1. Cd2MgZnTe4 (I-4), 1 + 1 superlattice: PET-OMat-S (machine-learned potential) E_f -0.57 eV per atom
2. VSSe, sheet, two layers, turned 180°, Se over Se: PBE+D3(BJ) (remark: doubtful) bilayer binding energy 0.623 J/m^2
3. ZrSeTe, sheet, two layers, turned 180°, Se over Zr: LDA electronic DOS in a window of about ±0.2 eV centered on the Fermi energy 0.275 states/eV per atom
4. SiGeS₄ (Pbcm, #57), 2/2 SL: HSE06@PBE calculated band gap 3.24 eV
5. Sn₂TeS₃ (C2, #5): GW (G₀W₀@PBE) calculated band gap 2.48 eV
6. Re₄S₂Se₅Te (P3m1, #156): PBE+D3(BJ) volumetric mass density 9.800 g/cc, mean nearest-neighbour distance 2.496 Å, a-axis lattice constant 3.195 Å, unit-cell parameter c 25.52 Å, average distance from Re to its 6 nearest neighbors 2.525 Å
7. VNbTa₂C₂ (P3m1, #156), 2/2 SL: PBE volume 13.3 Å³ per atom
8. Mg2CdAsP (Pmm2), 1 + 1 superlattice: PBEsol calculated band gap 0.00 eV
9. PbSiSnGe (Pm, #6), 1/1 SL: TPSS electronic DOS in a window of about ±0.4 eV centered on the Fermi energy 0.202 states/eV per atom
10. SnS₂, ultrathin sheet: HSE06+D3(BJ) E_vac − E_CBM 4.91 eV
11. GaInTe₂, ultrathin sheet, two stacked monolayers, same orientation, tellurium over hollow sites: PBE+D3(BJ) (remark: doubtful) E_vac − E_CBM 3.97 eV
12. WSTe, ultrathin sheet, bilayer, one layer rotated by 180°, S directly above Te: PBE (remark: doubtful) valence band maximum below the vacuum level 3.03 eV
13. In2SeS, sheet, two layers, parallel, S over Se: PET-OMAD-S+D3(BJ) (machine-learned potential) bilayer binding energy 0.300 J/m^2
14. Ga₆As₄BiSb (P4̄m2, #115), 1/1 SL: PBE volume 26.3 Å³ per atom
15. orthorhombic SiS₂: MACE-MPA-0+D3(BJ) (machine-learned potential) volume 24.2 Å³ per atom; vs lab value: volume = 24.65 Å³/atom (diffraction)
16. GaScS₃, ultrathin sheet, parallel bilayer, S-on-S stacking: LDA bilayer binding energy 0.125 J/m^2
17. GeC, ultrathin sheet, parallel bilayer, C-on-C stacking: rev-vdW-DF2 calculated min. direct gap 1.325 eV
18. GaAlSc₂N₄ (P3m1, #156), 3/3 SL: PBEsol calculated band gap 2.20 eV
19. Pd2SiGe (P21/c), 2 + 2 superlattice: optB88-vdW (remark: doubtful: it includes the strain energy of another functional's geometry) E_f -0.44 eV per atom
20. GaAlNAs (P3m1, #156): MACE-MPA-0 (machine-learned potential) E_f -0.48 eV per atom
21. YInN2 (R-3m): LDA me* 0.20 m₀
22. ZnCd₃S₂TeSe (Pm, #6), 1/1 SL: Stillinger-Weber (force field) volume 26.4 Å³ per atom
23. ZnSrNF (P4/nmm, #129): PBE volumetric mass density 5.268 g/cc, mean nearest-neighbour distance 2.303 Å, a-axis lattice constant 3.720 Å, unit-cell parameter c 8.475 Å, average distance from Sr to its 4 nearest neighbors 2.427 Å
24. MnFeB₂ (Pmc2₁, #26): PBE electronic DOS in a window of about ±0.4 eV centered on the Fermi energy 0.562 states/eV per atom, electron spin polarization in an energy window around EF -43.49 %, maximum spin magnetic moment on a single atom 1.655 μB
25. ZnPdHf₂ (P4/mmm, #123): MACE-MPA-0 (machine-learned potential) polycrystalline shear modulus in the Voigt-Reuss-Hill approximation 42.25 GPa, polycrystalline Young's modulus (Hill) 113.1 GPa, second-order elastic constant C11 147.9 GPa, second-order elastic constant C12 109.8 GPa, second-order elastic constant C13 98.53 GPa, second-order elastic constant C33 145.4 GPa
26. SiSSe, ultrathin sheet: LDA (remark: doubtful) E_vac − E_CBM 5.48 eV
27. chalcopyrite ZnGeP₂ (I4̄2d, #122): HSE06 calculated band gap 1.91 eV; vs lab value: band gap = 2.1 eV (single crystal, 300 K)
28. NbS2, sheet: r²SCAN (remark: doubtful: it includes the strain energy of another functional's geometry) E_f -1.21 eV per atom
29. CdSe (Fm-3m): PBE volume 23.7 Å³ per atom; vs lab value: CdSe (P63mc): volume = 28.05 Å³/atom (diffraction)
30. InYAg₂Te₄ (I4̄, #82), 1/1 SL: LDA (remark: doubtful) me* 0.19 m₀
31. YRbF₄ (R3̄m, #166): HSE06@PBE calculated band gap 9.27 eV
32. PbSiGe₂ (P3m1, #156): PBEsol E_f 0.27 eV per atom